hexagonal Ta2N (space group No. 162) | DFT (LDA) (remark: doubtful: it includes the strain energy of another functional's geometry) | energy of formation -1.2 eV per atom [expt.: formation enthalpy = -270.7 kJ/mol (298.15 K, combustion bomb calorimetry)]
Co2Pd3As (space group No. 12) | DFT-PBE | energy of formation -0.1 eV per atom
TaTiRu3Co3 (space group No. 99) | PET-OMat-S (machine-learned potential) | energy of formation -0.2 eV per atom
ordered In0.5Ga0.25Al0.25O (space group No. 164) | DFT-r2SCAN (remark: doubtful: it includes the strain energy of another functional's geometry) | energy of formation -2.0 eV per atom
CdSbAlS4 (space group No. 82) | DFT-PBE (remark: doubtful: it includes the strain energy of another functional's geometry) | energy of formation -0.6 eV per atom
NbTaSi2 (space group P4/mmm) | SCAN (remark: doubtful: it includes the strain energy of another functional's geometry) | energy of formation -0.1 eV per atom
ordered Cd0.25Hg0.25Zn0.5S (space group No. 156) | PET-OMAD-S (machine-learned potential) | energy of formation -0.6 eV per atom
ordered CuIn0.5Ga0.5O2 (space group No. 10) | DFT-PBEsol | energy of formation -1.3 eV per atom